Calculations on GaInO6Y2 in P-6m2, hexagonal (at 8 GPa) with HSEsol yield a computed smallest direct gap of 4.445 eV.

With HSE06@PBE, we obtain for GeO4Sn in Cmmm, orthorhombic (+1.5% uniaxial strain along [100]) a computed smallest direct gap of 2.246 eV.

Calculations on La2O7Si2 in Fd-3m, cubic with hybrid DFT (HSE06) yield a computed smallest direct gap of 5.484 eV.

With revPBE, we obtain for SnTe2 in I-42d, tetragonal (remark: doubtful: the gap is so narrow that the bands may be crossed or inverted) a computed smallest direct gap of 0.391 eV.

Calculations on YAlO3 in I4/mcm with GW (G0W0 from PBE) yield a computed smallest direct gap of 5.551 eV.

With HSEsol, we obtain for AlLaO3 in I4/mcm, tetragonal a computed smallest direct gap of 4.991 eV. Measurements on AlLaO3 (perovskite, R-3c) find a band gap of 5.6 eV.

Calculations on GeSi9 in Cm, monoclinic (-1% uniaxial strain along [010]) with HSE06@PBE yield a computed smallest direct gap of 1.484 eV.

Calculations on K2OSe in P63mc, hexagonal (+1.6% uniaxial strain along [0001]) with DFT (PBEsol) yield a computed smallest direct gap of 0.840 eV.

With HSE06@PBE, we obtain for rock-salt CsF in Fm-3m, cubic a computed smallest direct gap of 7.598 eV.

With DFT (PBE), we obtain for As2S6SnTl2 in P-3, trigonal (+2.4% biaxial strain in the (0001) plane, other dimensions held) a computed smallest direct gap of 0.951 eV. Experimentally, unstrained As2S6SnTl2 (P-3) has a band gap of 1.68 eV (powder, diffuse reflectance).

Calculations on Al2I2P2Zn in C2, monoclinic (+1% biaxial strain in the (001) plane) with HSE06@PBE yield a computed smallest direct gap of 2.233 eV.

With HSE06@PBE, we obtain for a free-standing 2D crystal of GaSe (+0.5% uniaxial strain along a shortest lattice vector) a computed smallest direct gap of 2.842 eV.

With PBE0, we obtain for GeSiN2O in Cc a computed smallest direct gap of 5.903 eV.

Calculations on GaO8P2Sc in P-4, tetragonal (+2% biaxial strain in the (001) plane) with DFT (PBEsol) yield a computed smallest direct gap of 4.994 eV.

Calculations on AlAs2Ga2P in I-4m2, tetragonal with DFT (PBEsol) yield a computed smallest direct gap of 1.267 eV.

Calculations on B4Co2FeNi in Pm, monoclinic (+2% uniaxial strain along [010]) with DFT-LDA (remark: doubtful: the gap is so narrow that the bands may be crossed or inverted) yield a computed smallest direct gap of 0.362 eV.

Calculations on CsInMoS4 in F-43m, cubic with DFT (PBE) yield a computed smallest direct gap of 1.299 eV.

Calculations on Cs2LaTe6YZn2 in C2/m, monoclinic with DFT (PBE) yield a computed smallest direct gap of 1.526 eV.

With WC, we obtain for α-quartz BeF2 in P3121, trigonal (+0.75% biaxial strain in the (0001) plane) a computed smallest direct gap of 8.606 eV.

With DFT (PBE), we obtain for cubic SeZn a computed smallest direct gap of 1.140 eV. Experimentally, it has a band gap of 2.58 eV (298 K).

Calculations on AlB5N6 in Amm2, orthorhombic (at 6 GPa) with PBE0@PBE yield a computed smallest direct gap of 4.626 eV.

With revTPSS, we obtain for Mg5O6Zn in P2/m, monoclinic a computed smallest direct gap of 3.884 eV.

Calculations on Ge5Si3 in P3m1, trigonal (-1.2% uniaxial strain along [0001]) with hybrid DFT (HSE06) yield a computed smallest direct gap of 0.894 eV.

Calculations on hexagonal La2O3 in P-3m1, trigonal (+1.5% biaxial strain in the (10-10) plane, other dimensions held) with WC yield a computed smallest direct gap of 3.864 eV. Experiment gives La2O3 (C-form, Ia-3) an optical gap of 5.6 eV (film, onset of strong absorption, UV absorption edge).